PBE gives Al$_{4}$CoLiPt (P4/mmm) a mean atomic volume of 14.7 Å^3/atom.

HSEsol predicts that Ba$_{3}$Ca$_{3}$P$_{2}$S$_{4}$ (P$\bar{6}$2m) has a mean atomic volume of 27.1 Å^3/atom.

r2SCAN predicts that F$_{3}$Rb (R$\bar{3}$m) has a mean atomic volume of 24.2 Å^3/atom.

PBE gives Dion–Jacobson Nb$_{3}$O$_{10}$RbSr$_{2}$ a mean atomic volume of 15.1 Å^3/atom. Experimentally, Nb3O10RbSr2 (P4/mmm) has a volume of 14.48 Å³/atom (diffraction).

r²SCAN+rVV10 predicts that Cd$_{3}$Mn$_{2}$Te$_{5}$ (I$\bar{4}$m2) has a mean atomic volume of 33.0 Å^3/atom.

r2SCAN gives potassium tetrafluorogallate (KGaF$_{4}$) (Cmc2$_{1}$) a mean atomic volume of 14.3 Å^3/atom. Experiment gives KGaF4 (Pnma) a volume of 14.56 Å³/atom (diffraction).

r²SCAN+rVV10 predicts that Bi$_{2}$Pb$_{2}$Se$_{5}$ (P$\bar{3}$m1) has a mean atomic volume of 29.0 Å^3/atom.

r2SCAN predicts that BiBrLa$_{4}$O$_{4}$ (Imma) has a mean atomic volume of 22.7 Å^3/atom.

r²SCAN+U gives LiO$_{4}$V$_{2}$ (P4$_{1}$) a mean atomic volume of 10.1 Å^3/atom. Experimentally, LiO4V2 (Fd-3m) has a volume of 10.00 Å³/atom (295 K, diffraction).

PBE gives CsMgO$_{4}$V (P6$_{3}$) a mean atomic volume of 19.5 Å^3/atom.

r2SCAN gives LuPd$_{2}$Th (Pmma) a mean atomic volume of 22.7 Å^3/atom.

r²SCAN+rVV10 gives CuF$_{6}$LiRu (C2) a mean atomic volume of 10.8 Å^3/atom.

r2SCAN gives CuKS$_{3}$Th (Cmcm) a mean atomic volume of 25.1 Å^3/atom.

r2SCAN gives F$_{7}$Hg$_{3}$ (C2/m) a mean atomic volume of 14.9 Å^3/atom.

r2SCAN predicts that BaPPd (P6$_{3}$/mmc) has a mean atomic volume of 24.4 Å^3/atom.

rev-vdW-DF2 predicts that lanthanum fluoride (LaF$_{3}$) (P6$_{3}$/mmc) has a mean atomic volume of 13.8 Å^3/atom. When it is measured, the volume is 13.70 Å³/atom (diffraction).

r2SCAN predicts that AgSiTm (P$\bar{6}$2m) has a mean atomic volume of 19.2 Å^3/atom.

r²SCAN+rVV10 gives Ba$_{2}$Se$_{4}$Zr (I4/mmm) a mean atomic volume of 31.2 Å^3/atom.

PBE gives chromium diphosphide (CrP$_{2}$) (Cmc2$_{1}$) (treated as non-magnetic) a mean atomic volume of 12.9 Å^3/atom.

r2SCAN gives LaNiSb (P6$_{3}$/mmc) (treated as non-magnetic) a mean atomic volume of 23.8 Å^3/atom.

r2SCAN predicts that O$_{6}$PaTh$_{2}$ (I4/mmm) has a mean atomic volume of 14.3 Å^3/atom.

r2SCAN predicts that Cu$_{2}$InS$_{4}$Sc (I$\bar{4}$2m) has a mean atomic volume of 21.0 Å^3/atom.

r²SCAN+U gives cesium ferrate (Cs$_{2}$FeO$_{4}$) (Pnma) a mean atomic volume of 21.0 Å^3/atom.

r2SCAN gives MgRhGa (P4/nmm) a mean atomic volume of 17.4 Å^3/atom.